First-principles data

[GGA-PBE] lanthanum lutetium oxide [C2/m], under uniaxial strain of -1.5% in the [010] direction: longest Lu–neighbour distance in the first coordination sphere = 2.258 angstrom, average transverse strain = 0.540 %
[r²SCAN] Mo3Al8 [C2/m], -2% uniaxial strain along [010]: longest Mo–neighbour distance in the first coordination sphere = 3.009 angstrom, average transverse strain = 0.596 %
[PBE+D4] InGaO3 [R3c], +2% biaxial strain in the (10-10) plane, other dimensions held: theoretical minimum direct band gap = 1.473 eV; vs measured: unstrained InGaO3 (β-Ga2O3 type, C2/m): band gap 3.3 eV (approximate)
[HSE06@PBE] lithium niobite [P6₃/mmc], (0001) plane strained biaxially by -1%: theoretical band gap = 2.46 eV
[GGA-PBEsol] MnP-type palladium monosilicide, (010) plane strained biaxially by +1.5%: longest Pd–neighbour distance in the first coordination sphere = 2.908 angstrom, perpendicular strain ε⊥ along the (010) normal = -2.590 %
[GGA-PBE] SrNiGe [Pnma]: maximum site-projected spin moment = 0.000 μB
[GGA-PBEsol] AlN, sheet: theoretical band gap = 2.96 eV
[GGA-PBE] 0D Cs₄PbI₆: theoretical band gap = 3.44 eV; vs measured: optical gap 3.38 eV (optical absorption)
[GGA-PBE] TaGe [P63/mmc], at 4 GPa, started as wurtzite: theoretical band gap = 0.00 eV
[r²SCAN] Se [C2/m]: average band velocity magnitude at EF = 5.885 10⁵ m/s
[GGA-PBEsol] Zn4S3Te [P3m1] (remark: without LO-TO splitting): highest phonon wavenumber at q = 0 (without LO–TO splitting) = 333 cm-1
[rev-vdW-DF2] Sn₆SSe₅ [Amm2], (001) plane strained biaxially by -3%: longest Sn–neighbour distance in the first coordination sphere = 2.964 angstrom, perpendicular strain ε⊥ along the (001) normal = 1.181 %
[r2SCANh] In₂GaAlP₄ [R3m]: theoretical band gap = 1.87 eV; vs measured: Al0.25Ga0.25In0.5P (alloy, F-43m): band gap 2.25 eV (disordered alloy, at direct-indirect crossover composition)
[GGA-PBEsol] Al [Fm-3m]: C44 = 34.03 GPa, νH = 0.336, longitudinal sound velocity vl (polycrystalline) = 6.674 km/s, transverse elastic wave velocity in the polycrystal = 3.318 km/s, Debye temperature ΘD from the average sound velocity = 438.6 K; vs measured: C44 28 GPa (fcc, single crystal, 300 K, literature measurements), Poisson's ratio 0.33 (cast), longitudinal speed of sound 6.42 km/s (298 K), transverse speed of sound 3.08 km/s (polycrystal, 293 K), Debye temperature 390 K (fcc, calorimetric, approximate)
[rev-vdW-DF2] Pd2GeSi [Pmc21], -1.5% biaxial strain in the (001) plane: theoretical band gap = 0.00 eV
[GGA-PBE] ordered InAs₀.₆₂₅Sb₀.₃₇₅ [Pmm2], ordering with Pmm2 symmetry, 38% of pairs unlike: E_f = -0.18 eV/atom